First-principles data

HSE06 run on A15 Mo₃Ga in Pm3̄n (remark: doubtful: it includes the strain energy of another functional's geometry) finished: E_form = -0.17 eV/atom [experiment: formation enthalpy = -66.4 kJ/mol (powder, high-temperature direct synthesis calorimetry)]
r²SCAN run on CaRu₃SnGe in P6̄m2 (remark: doubtful) finished: E_form = -0.12 eV/atom